Simulation summary

At the BEEF-vdW level, Magnéli phase tetravanadium heptoxide shows a volume of 10.3 Å³/atom. Measurements on it find a volume of 10.04 Å³/atom (diffraction).
At the PET-MAD, Reuss's bound at 300 K, on a structure that the potential relaxed and DFT didn't level, hcp magnesium (P63/mmc) shows a bulk modulus K of 36 GPa. Experimentally, Mg (P63/mmc) has a bulk modulus of 35.5 GPa (hcp, 298 K, self-consistent average of single-crystal elastic constants).